Ge₅Si₃ (space group P3m1) was studied in PBE, where its lattice parameter a equals 3.985 Å and its cell parameter along the c axis equals 13.09 Å.

Within PBEsol, GeSiN₂O (space group P2₁) is found to have a lattice parameter a of 5.372 Å, a b lattice parameter of 4.987 Å, a cell parameter along the c axis of 5.390 Å, a mass per unit volume of 3.726 g cm⁻³, a mean nearest-neighbour distance of 1.699 Å and a lattice angle β of the conventional cell of 116.7 degrees.

A (10-10) film of elemental ruthenium (Ru) (about 7 Å thick, with Pt for the outermost Ru) was studied in PBE, where its mean nearest-neighbour distance equals 2.628 Å, its thickness d from the bottommost to the topmost atom equals 5.391 Å and its nearest-neighbour separation between a substitutional atom and the host film equals 2.655 Å.

Within PBEsol, the (0001) surface of TaNb2Ru9 (space group P-3m1) (13.3 Å film) is found to have an electronic density of states near the Fermi level (within about 0.2 eV) of 1.027 states/eV per atom.

The (001) face of pyrite platinum diphosphide (5.7 Å film) was studied in r2SCAN, where its ionization potential equals 5.59 eV.

CaKCO₃F (space group P6̄m2) was studied in PBE, where its lattice parameter a equals 5.160 Å, its cell parameter along the c axis equals 4.502 Å, its mass per unit volume equals 2.530 g cm⁻³, its mean nearest-neighbour distance equals 1.785 Å and its shortest interatomic distance equals 1.295 Å. Measurements on CaKCO3F (P-6m2) find a = 5.097, c = 4.455 Å.

YLa₃N₄ (space group Pm3̄m) was studied in AM05 (remark: doubtful: it includes the strain energy of another functional's geometry), where its ΔE_mix vs. Fm3̄m LaN and Fm3̄m YN equals 59.93 meV/atom.

Within RPBE, Zn₂SeTe (space group P3m1) is found to have a heat of formation of -0.53 eV atom⁻¹.

Within PBE, CdHgSTe (space group Pmm2) is found to have a lattice parameter a of 4.465 Å, a b lattice parameter of 4.474 Å and a cell parameter along the c axis of 12.49 Å.

Within PBEsol, tantalum monoboride (TaB) (space group Fm3̄m) is found to have an electronic density of states near the Fermi level (within about 0.2 eV) of 0.188 states/eV per atom and a ⟨vF⟩ of 6.185 10⁵ m/s.

Within PBE, Ag substituting for Zn in Mg3ZnO4 (space group Pm-3m) (1 in 4) is found to have a calculated max. energy gap near EF of 1.493 eV and a calculated HOMO-LUMO gap of 0.000 eV.

Within SevenNet-0 (machine-learned potential), CuCo (space group P2/m) is found to have a lowest optical phonon frequency at Γ (imaginary shown as negative) of 76.50 cm-1.

A sheet of SnCrTe3 was studied in HSE06, where its maximum local spin moment equals 3.367 μ_B.

A sheet of chromium(III) oxide chloride (CrOCl) (space group Pmmn) (2 layers) was studied in vdW-DF-C09, where its reciprocal of the direction-averaged inverse hole effective mass equals 0.553 mₑ and its maximum local spin moment equals 2.846 μ_B.

Within PBE, a Be dopant on a Li site in Mn₃CdLi₂O₈ (space group R3̄m) (1 in 4) is found to have a lattice parameter a of 5.718 Å, a cell parameter along the c axis of 16.59 Å, an average bond length at the dopant site (3 nearest neighbors) of 1.618 Å and a volume change per atom of -2.503 %.

A (110) film of actinium (Ac) (about 10 Å thick, with Pb for the outermost Ac) was studied in PBEsol, where its mean nearest-neighbour distance equals 3.410 Å, its thickness d from the bottommost to the topmost atom equals 6.735 Å and its nearest-neighbour separation between a substitutional atom and the host film equals 3.368 Å.